DFT results

T′-Nd<sub>2</sub>CuO<sub>4</sub>, on the r2SCAN+D4 structure; HSE06 (remark: on the structure from r²SCAN+D4); ion-clamped dielectric constant 4.72
corundum-type Mg<sub>4</sub>Nb<sub>2</sub>O<sub>9</sub>; HSEsol; ion-clamped dielectric constant 3.66
double perovskite Sr<sub>2</sub>InNbO<sub>6</sub> [P2<sub>1</sub>/c]; r2SCAN; ion-clamped dielectric constant 4.33
tetragonal Li<sub>2</sub>B<sub>4</sub>O<sub>7</sub> [I4<sub>1</sub>cd]; revPBE; ion-clamped dielectric constant 2.46
o-TbMnO<sub>3</sub>, on the r2SCAN+U structure; HSE06 (remark: on the structure from r²SCAN+U); ion-clamped dielectric constant 4.96 [expt.: electronic permittivity = 5.07 (orthorhombic distorted perovskite, single crystal, along a, infrared reflectivity)]
Sr(NO3)2 [Pa-3]; PBE; ion-clamped dielectric constant 2.49 [expt.: electronic permittivity = 2.46]
1T-SnS<sub>2</sub>; r2SCANh; ion-clamped dielectric constant 5.83 [expt.: electronic permittivity = 7.6 (in the basal plane, infrared reflectivity)]
NaCl-type RbBr; PBEsol; ion-clamped dielectric constant 2.59 [expt.: electronic permittivity = 2.33 (rock-salt, square of optical refractive index)]
ilmenite NiTiO<sub>3</sub>; PBEsol+U (remark: on the crystal relaxed again in that); ion-clamped dielectric constant 5.86
Dy3Ga5O12 [Ia-3d]; LDA; ion-clamped dielectric constant 4.17
alpha-Bi<sub>2</sub>O<sub>2</sub>(SeO<sub>3</sub>); RPBE (remark: it relaxed far from the starting structure); ion-clamped dielectric constant 4.38
trigonal Mn<sub>4</sub>Nb<sub>2</sub>O<sub>9</sub> [P-3c1], on the r2SCAN structure; HSE06 (remark: on the structure from r²SCAN); ion-clamped dielectric constant 4.73
perovskite KMgF<sub>3</sub> [Pm-3m]; HSEsol; ion-clamped dielectric constant 2.01 [expt.: electronic permittivity = 1.85 (single crystal, infrared reflectivity at room temperature)]
zinc-blende AlSb, on the r2SCAN+D4 structure; r2SCAN; ion-clamped dielectric constant 10.1 [expt.: electronic permittivity = 10.24 (300 K)]
brown phase BaNd<sub>2</sub>CuO<sub>5</sub>; HSE06+D3; ion-clamped dielectric constant 4.47
PrAlO3 [R-3c]; RPBE; ion-clamped dielectric constant 4.60
orthorhombic BaZnF<sub>4</sub> [Cmc2<sub>1</sub>]; HSE06; ion-clamped dielectric constant 2.29
sanbornite (BaSi<sub>2</sub>O<sub>5</sub>); PBEsol; ion-clamped dielectric constant 2.81
B1 CaSe; LDA; ion-clamped dielectric constant 6.02 [expt.: electronic permittivity = 5.1 (rock-salt)]
KF [Fm-3m], on the r2SCAN+D4 structure; r2SCAN; ion-clamped dielectric constant 1.94 [expt.: electronic permittivity = 1.85 (square of refractive index)]
1T-ZrS2 [P-3m1], on the r2SCAN+rVV10 structure; PBEsol (remark: on the structure from r²SCAN+rVV10); ion-clamped dielectric constant 9.65 [expt.: electronic permittivity = 9.23 (CdI2 type, in the basal plane, 298 K, infrared reflectance)]
trigonal Ba<sub>5</sub>Ta<sub>4</sub>O<sub>15</sub> [P-3m1]; PBE0; ion-clamped dielectric constant 4.15
tetragonal PbO [P4/nmm]; r2SCAN+rVV10; ion-clamped dielectric constant 6.11
perovskite PrScO<sub>3</sub>; PBE; ion-clamped dielectric constant 4.93
anglesite (PbSO<sub>4</sub>) [Pnma]; BLYP; ion-clamped dielectric constant 3.46
inverse spinel CuFe<sub>2</sub>O<sub>4</sub> [Imma], on the r2SCAN+D4 structure; HSE06 (remark: on the structure from r²SCAN+D4); ion-clamped dielectric constant 5.46
rutile SnO<sub>2</sub> [P4<sub>2</sub>/mnm]; r2SCAN; ion-clamped dielectric constant 4.11 [expt.: electronic permittivity = 4.1 (approximate value)]
PbF2 [Fm-3m]; r2SCAN; ion-clamped dielectric constant 3.17 [expt.: electronic permittivity = 2.9 (fluorite, approximate value)]
tetragonal BaO<sub>2</sub>; r2SCAN; ion-clamped dielectric constant 3.35
orthorhombic CaTa<sub>2</sub>O<sub>6</sub>; revPBE; ion-clamped dielectric constant 4.84
spinel CdCr<sub>2</sub>Se<sub>4</sub> [Fd-3m]; PBE+U; ion-clamped dielectric constant 11.9 [expt.: electronic permittivity = 11 (spinel, 295 K)]
K2Mo3O10 [C2/c]; PBE+D3; ion-clamped dielectric constant 3.29